First-principles data

## ordered HgSe0.4Te0.6 (space group R3m), -0.75% axial strain in the [1-100] direction
DFT (PBEsol) results
cell volume per atom: 32.1 Å³/atom

## Rb3NaCuI5 (space group Imm2)
AK13 results
conduction-band effective mass: 0.73 mₑ

## Pt2Ge (space group P63/mmc)
DFT (PBEsol) results
ΔHf: -0.25 eV per atom

## Cd3PCl3 (space group Pm)
DFT-LDA results
remark: doubtful
average ε∞: 4.813
orientationally averaged refractive index in the long-wavelength limit: 2.194

## TaRuP (space group F-43m)
DFT-LDA results
conduction-band effective mass: 0.28 mₑ

## GaAl4As3Sb2 (space group R3m)
PET-OMat-S (machine-learned potential) results
cell volume per atom: 26.1 Å³/atom

## AsOF (space group P2_1)
rVV10 results
minimum optical phonon frequency ω_min at the Γ point (imaginary modes negative): 59.72 cm-1

## thortveitite (Sc2Si2O7) (space group C2/m), +2.4% biaxial strain in the (001) plane
DFT (r2SCAN) results
cell volume per atom: 11.8 Å³/atom
measured: unstrained Sc2Si2O7 (C2/m): volume 11.47 Å³/atom (diffraction)

## Hg5Zn2Te7 (space group I-4m2)
SG4 results
ΔHf: -0.17 eV per atom

## CsNaCaH4 (space group I4mm)
PBEsol+D3(BJ) results
cell volume per atom: 18.3 Å³/atom

## LiLu2O3H (space group Immm), in the unit cell of LiLa2O3H
PBEsol+SOC results
theoretical lowest direct bandgap: 2.771 eV

## Pd3AgCu2 (space group P-3m1)
EAM (force field) results
remark: without LO-TO splitting
highest optical phonon frequency at Γ: 234 cm-1